First-principles data

- Zr8ON8 (R3m): DFT (r2SCAN) area-weighted mean surface energy from the Wulff construction 0.66 J m⁻², proportion of the equilibrium particle surface occupied by the dominant facet type 77 %, equilibrium crystal shape (ECS) flatness 6.29, elongation of the Wulff shape 1, sphericity of the equilibrium crystal shape 0.55, E_form (5 nm NP) -1.906 eV per atom
- triclinic Ag₁₂PbMg₅Ge₆Se₂₄ (P1): HSEsol V/N 25.4 A^3/atom
- FeNiSi (Pnma): DFT (r2SCAN) maximum on-site magnetic moment 2.33 μ_B, magnetization 0.00 T, magnitude of the spin polarisation P at the Fermi energy 0.00 %, energy of the lowest non-ferromagnetic order relative to the ferromagnetic state -48 meV per magnetic atom
- tetragonal IrN₄F₂(1 1 0) surface (I4₁/a): PET-MAD MLIP molecular adsorption energy of H₂ (MLIP-relaxed structures) -0.20 eV
- PdRhTe2 (P-3m1), (01-11) surface: DFT (r2SCAN) E_surf 0.50 J m⁻²
- gamma-InSe (R3m): hybrid DFT (HSE06) calculated smallest valence-to-conduction band separation at the same k-point 1.15 eV, calculated electronic band gap Eg with SOC included 1.12 eV [experiment: smallest direct gap = 1.35 eV (rhombohedral), band gap = 1.35 eV (layered bulk crystal, polytype not specified, optical transmission)]
- trigonal NiPt₄Cu (P3m1): DFT (r2SCAN) V/N 14.1 A^3/atom
- BeAl2Si34C36 (Cm): hybrid DFT (HSE06) calculated VBM–CBM gap 2.74 eV
- triclinic Mg₅Ta₄O₁₅(0 0 1) surface (P1): DFT (PBEsol) E_surf 0.90 J m⁻²
- NiPd3 (P4/nmm), (103) surface: DFT (r2SCAN) E_surf 1.68 J m⁻²
- tetragonal ordered Ba₀.₈₇₅Ca₀.₁₂₅O₂ (I4/mmm): hybrid DFT (HSE06) calculated VBM–CBM gap 3.84 eV
- orthorhombic YCoSi (Pnma): DFT (r2SCAN) ΔEf -0.66 eV per atom